Co2 Pd1 (space group #139); DFT-LDA; D(E) averaged from about 0.2 eV below to about 0.2 eV above EF 0.927 states/eV per atom; mean carrier speed at the Fermi energy 3.590 10⁵ m/s; spin polarization P close to the Fermi level -62.97 %; maximum site-projected spin moment 1.808 μ_B
SnPtS2Se2 (space group Pm), -2.4% uniaxial strain along [010]; MACE-MPA-0+D3(BJ) (machine-learned potential); E_strain 4.205 meV/atom; uniaxial tensile stress (negative in compression) -2.555 GPa
Bi2FeNiO6 (space group R3), +0.75% uniaxial strain along [0001]; DFT (PBEsol); D(E) averaged from about 0.2 eV below to about 0.2 eV above EF 0.489 states/eV per atom; spin polarization P close to the Fermi level -97.09 %; maximum site-projected spin moment 1.973 μ_B; E_strain 0.172 meV/atom; uniaxial tensile stress (negative in compression) 0.872 GPa
Ge1 Si4 Sn1 (space group #44), -2.25% biaxial strain in the (001) plane; HSE06@PBE (remark: doubtful: the step to a band edge, which was taken from another method's bands, may not hold here); theoretical E_gap 0.7 eV
Ga2HfZrP4F2 (space group Imm2), at 2 GPa; DFT (PBEsol); theoretical E_gap 0.0 eV
Mo3 N4 Ti1 (space group #12); revPBE+SOC; D(E) averaged from about 0.2 eV below to about 0.2 eV above EF 0.397 states/eV per atom
KAgIn2Se4 (space group I-4), at 8 GPa; HSEsol (remark: doubtful: the step to a band edge, which was taken from another method's bands, may not hold here); theoretical E_gap 0.0 eV
Hf1 O8 Ti2 V1 (space group #47), -1% uniaxial strain along [001]; CHGNet 0.3.0 (machine-learned potential); E_strain 1.157 meV/atom; uniaxial tensile stress (negative in compression) -3.409 GPa
F6 Fe1 Li1 Na2 (space group #164); PBE+U; theoretical E_gap 3.4 eV
Ru1 Si1 (space group #198), on the lattice of FeSi; DFT (PBE); theoretical Eg^dir 0.279 eV
Sc4InAlN6 (space group C2/m); PBE0; theoretical Eg^dir 2.840 eV
ordered Sc0.25Ga0.5Al0.25N (space group #6); DFT-LDA; volume per atom 12 A^3/atom
Au1 Cu1 Sn1 (space group #139), -4.5% biaxial strain in the (110) plane; DFT (PBE); cell parameter a 4.253 Å; lattice constant c 12.37 Å; mass per unit volume 11.34 g cm⁻³; average nearest-neighbor distance ⟨dNN⟩ 2.679 Å; smallest first-neighbour distance of copper 2.656 Å; maximum first-shell Cu–neighbour separation r_max 3.188 Å
Ag1 Cr1 S1 Se1 (space group #160); DFT-LDA; maximum site-projected spin moment 3.182 μ_B
fcc Ag; SevenNet-l3i5 (machine-learned potential); volume per atom 18 A^3/atom; vs experiment: volume 17.05 Å³/atom (293 K, diffraction)
Mg1 S4 Sc2 (space group #227), -1.5% biaxial strain in the (001) plane; DFT (PBEsol); mass per unit volume 2.745 g cm⁻³; average nearest-neighbor distance ⟨dNN⟩ 2.464 Å; smallest first-neighbour distance of magnesium 2.428 Å; maximum first-shell Mg–neighbour separation r_max 2.428 Å; strain component in the direction normal to (001) 1.993 %
In1 N3 Sc2 (space group #123); AM05 (remark: doubtful: it includes the strain energy of another functional's geometry); formation energy per atom -1.4 eV atom⁻¹
ordered CdSn2S1.5Se1.5 (space group #10), +2% biaxial strain in the (100) plane; PET-OMAD-S (machine-learned potential); E_strain 4.362 meV/atom; mean biaxial stress (tension positive) 1.460 GPa
NaPb3 (space group Pm-3m); DFT (PBEsol) (remark: without LO-TO splitting); highest Γ-point phonon frequency 146 cm^-1
O5 Sb1 Ta1 (space group #107), at 10 GPa; DFT (PBEsol); volume per atom 17 A^3/atom
ordered Zr0.5Ti0.5O2 (space group #65); rigid-ion Morse (force field) (remark: without LO-TO splitting); highest Γ-point phonon frequency 910 cm^-1; vs experiment: Zr0.5Ti0.5O2 (zirconium titanate, Zr/Ti disordered, Pbcn): highest zone-centre phonon 790 cm⁻¹ (powder, Raman spectroscopy)
In2Ga2N3As (space group Pm), +0.75% uniaxial strain along [100]; hybrid DFT (HSE06) (remark: doubtful: the step to a band edge, which was taken from another method's bands, may not hold here); theoretical E_gap 0.0 eV
ordered Al0.25Ga0.75As (space group #8), Cm order with 46% unlike pairs; PBE0@PBE; theoretical E_gap 2.3 eV; vs experiment: Al0.25Ga0.75As (alloy, F-43m): band gap 1.81 eV (film, 300 K, direct, reflectivity)
Ba1 O3 Ti1 (space group #221), on the lattice of PbTiO3; DFT (PBEsol); Poisson's ratio (Hill) 0.247; polycrystalline longitudinal sound velocity 7.840 km/s; transverse elastic wave velocity in the polycrystal 4.546 km/s; elastic Debye temperature θD 655.2 K; vs experiment: unstrained Ba1 O3 Ti1 (P4mm): Poisson's ratio 0.3 (ceramic, approximate value), longitudinal speed of sound 5.47 km/s (thickness mode of piezoelectric plate), transverse speed of sound 2.9 km/s
NaAgO (space group R3m); MACE-MPA-0 (machine-learned potential); G_Hill 13.39 GPa; Young's modulus E in the Hill approximation 37.00 GPa; elastic stiffness coefficient c11 75.06 GPa; elastic stiffness coefficient c12 44.72 GPa; elastic stiffness coefficient c13 45.26 GPa; elastic stiffness coefficient c33 55.44 GPa
C1 P2 Sr2 Y2 (space group #187), -1.5% uniaxial strain along [1-100]; DFT (r2SCAN); D(E) averaged from about 0.2 eV below to about 0.2 eV above EF 0.133 states/eV per atom
ordered Ba0.5Sr0.5ZrO3 (space group #38); HSE06@PBE; theoretical Eg^dir 5.457 eV
Nb1 Si2 Zr1 (space group #47); DFT-LDA (remark: doubtful: it includes the strain energy of another functional's geometry); formation energy per atom -0.5 eV atom⁻¹
Ge1 O8 Zr3 (space group #166); rigid-ion Morse (force field); elastic stiffness coefficient c44 233.9 GPa; Poisson's ratio (Hill) 0.307; polycrystalline longitudinal sound velocity 8.651 km/s; transverse elastic wave velocity in the polycrystal 4.564 km/s; elastic Debye temperature θD 692.8 K
Li1 Nb1 O3 (space group #12), -2.25% biaxial strain in the (010) plane; DFT-LDA (remark: doubtful); conduction-band effective mass 1.41 mₑ
Hf3S4Se2 (space group P-3m1); HSE06@PBE; theoretical E_gap 0.9 eV
Ba2HfZrP4 (space group P4mm), -1% biaxial strain in the (001) plane; DFT (PBEsol); volume per atom 27 A^3/atom